DFT results

formula & symmetry & case & theory & remark & result & measured \\
\hline
tetragonal NaTbO$_2$ & I4$_1$/amd, no. 141 & -1% isotropic strain within the (001) plane & HSE06 & - & highest spin magnetic moment among all atomic sites 5.882 μB & - \\
TiRu4Al3 & P4/mmm & - & SCAN & - & mean atomic volume 13 Å3/atom & - \\
orthorhombic Ba$_2$Ir$_2$Zn & Immm, no. 71 & - & HSE03 & - & density of electronic states g(E) within roughly 0.2 eV on either side of the Fermi level 0.617 states/eV per atom & - \\
LiO & P-6m2 & - & EV93 & - & computed band-gap energy 2.3 eV & LiO (P63/mmc): optical gap 3.0 eV (powder, 295 K, UV/Vis diffuse reflectance) \\
MgGa2GeN4 & I-42m & -1% uniaxial strain along [001] & BEEF-vdW & - & computed minimum direct energy gap 1.985 eV & - \\
tetragonal Cu$_2$AlBSe$_4$ & I$\bar{4}$, no. 82 & - & vdW-DF3-opt1 & - & computed minimum direct energy gap 1.286 eV & - \\
tetragonal MgIrZn$_2$ & I4/mmm, no. 139 & - & PET-MAD-S 1.6 (machine-learned potential) & - & mean atomic volume 14 Å3/atom & - \\
cubic CrNi$_5$ & F$\bar{4}$3m, no. 216 & - & PBEsol & not the ground state & density of electronic states g(E) within roughly 0.2 eV on either side of the Fermi level 1.885 states/eV per atom; spin polarization near the Fermi level 59.61 %; VRH shear modulus G 97.18 GPa; VRH-averaged elastic modulus E 249.7 GPa; elastic tensor component C$_{11}$ 299.2 GPa; elastic tensor component C$_{12}$ 140.2 GPa & - \\
rhombohedral ordered MgSe$_{0.5}$Te$_{0.5}$ & R$\bar{3}$m, no. 166 & - & B3PW91 & - & computed minimum direct energy gap 2.538 eV & - \\
tetragonal MgPd$_5$Al$_4$ & P4/mmm, no. 123 & - & r2SCAN & - & density of electronic states g(E) within roughly 0.2 eV on either side of the Fermi level 0.320 states/eV per atom & - \\
tetragonal MgTiGa$_2$ & P4/mmm, no. 123 & uniaxial strain ε = +0.8% along [001] & PBEsol & without LO-TO splitting & ω$_{max}$(Γ) 325 1/cm & - \\
NaBaCaAgBr6 & R3 & - & r2SCAN & - & mean atomic volume 33 Å3/atom & - \\
PbS2 & Fd-3m & - & optPBE-vdW & - & mean atomic volume 27 Å3/atom & - \\
orthorhombic HfSi$_2$C$_3$ & Imm2, no. 44 & - & PBEsol & - & mean atomic volume 12 Å3/atom & - \\
trigonal ZrTi$_5$O$_3$ & P31m, no. 157 & - & r2SCAN & - & mean atomic volume 13 Å3/atom & - \\
hexagonal Ti$_3$Ir$_2$CoAl$_3$ & P$\bar{6}$2m, no. 189 & - & optB88-vdW & - & total magnetic moment per atom 0.0 Bohr magnetons per atom & - \\
orthorhombic Ga$_6$P$_2$As$_3$Sb & Pmm2, no. 25 & - & PBEsol & without LO-TO splitting & ω$_{max}$(Γ) 360 1/cm & - \\
zincblende BeO & - & - & AFQMC & - & bulk elastic modulus 225 GPa & BeO (wurtzite, P63mc): bulk modulus 212 GPa (K' fixed at 4) \\
Al3SbTe2 & Immm & - & OFR2 & - & density of electronic states g(E) within roughly 0.2 eV on either side of the Fermi level 0.288 states/eV per atom & - \\
Y3InO & Pm-3m & - & PBEsol & - & bulk elastic modulus 90 GPa & - \\
Ti2PdAl3 & R-3m & - & HSE06 & - & total magnetic moment per atom 0.4 Bohr magnetons per atom & - \\
trigonal Pd$_3$TeS$_2$Se$_3$ & P3m1, no. 156 & - & HSE06+D3(BJ) & - & heat of formation -0.3 eV per atom & - \\
tetragonal ZrVAs & I4/mmm, no. 139 & - & SevenNet-l3i5 (machine-learned potential) & - & bulk elastic modulus 161 GPa & - \\
trigonal SrAlSi$_2$ & P$\bar{3}$m1, no. 164 & - & PBEsol & - & mean atomic volume 22 Å3/atom & - \\